GeS2-II: calculated and measured properties

Volume
- expt.: 22.88 Å³/atom (diffraction)
- calculated, rSCAN: 23.98 Å³/atom
- calculated, GGA-PBEsol: 23.37 Å³/atom
- calculated, MACE-MPA-0 (machine-learned potential): 25.34 Å³/atom
- calculated, MS2: 24.2 Å³/atom
- calculated, BLYP: 27.88 Å³/atom
- calculated, PBE+D3(BJ): 22.91 Å³/atom
- calculated, r²SCAN: 24.15 Å³/atom
- calculated, RPBE+D3: 23.98 Å³/atom
- calculated, GGA-PBE: 25.17 Å³/atom
- calculated, r2SCAN+rVV10: 23.31 Å³/atom
- calculated, LDA: 21.97 Å³/atom
- calculated, HSE: 24.57 Å³/atom
- calculated, rev-vdW-DF2: 23.34 Å³/atom
- calculated, vdW-DF-cx: 22.62 Å³/atom

Lattice constant a
- expt.: 5.48 Å (II)
- calculated, r2SCAN+D3(BJ): 5.532 Å
- calculated, LDA: 5.35 Å
- calculated, PBE+D3(BJ): 5.431 Å
- calculated, GGA-PBEsol: 5.578 Å

Lattice constant c
- expt.: 9.143 Å (X-ray diffraction)
- calculated, GGA-PBEsol: 9.012 Å
- calculated, LDA: 9.166 Å
- calculated, PBE+D3(BJ): 9.295 Å
- calculated, r2SCAN+D3(BJ): 9.104 Å